Simulation summary

crystal, symmetry, system, theory, remark, incompressibility [GPa], lab value
FeCo2NiB4, Pm, -, MACE-MPA-0 (machine-learned potential), -, 264, -
In3AlP2Sb2, R3m, -, SevenNet-l3i5+D3(BJ) (machine-learned potential), -, 52, -
GaAl5N3P3, P3m1, -, PBEsol, -, 117, -
MgCdGe2O6, R3, -, PET-MAD-S 1.6 (machine-learned potential), -, 174, -
Ba2OsInO6, Fm-3m, -, r2SCAN, not the ground state, 161, -
Bi, Pm-3m, external pressure of 10 GPa, PET-OMAD-S (machine-learned potential), -, 99, "Bi (R-3m) at ambient pressure: bulk modulus 30.973 GPa (298 K, isothermal)"
Al2AgCu, P-6m2, -, EAM (force field), doubtful: it relaxed to a cell whose proportions differ from the given one's by over 8%, 106, -
NiAl2B6, R-3m, -, MACE-MPA-0 (machine-learned potential), -, 220, -
Zr4Nb2CN5, Pm, -, SevenNet-l3i5 (machine-learned potential), -, 246, -
HgZnSe2, P3m1, -, SevenNet-0 (machine-learned potential), -, 48, -
Li2TaSbO6, R-3, -, SevenNet-0 (machine-learned potential), -, 137, -
Ca3In2Bi4, Pnnm, -, SevenNet-0 (machine-learned potential), -, 31, -
Pt3RhAl4, R3, -, PET-OMat-S (machine-learned potential), -, 183, -
WRu2Al, Fm-3m, -, r2SCAN+rVV10, -, 283, -
Fe, Fm-3m, -, PBEsol, doubtful, 316, "Fe (body-centered cubic, Im-3m): bulk modulus 167.6 GPa (300 K, white-beam X-ray radiography in Paris-Edinburgh press)"
TaWCN, P3m1, -, PET-OMat-S (machine-learned potential), -, 352, -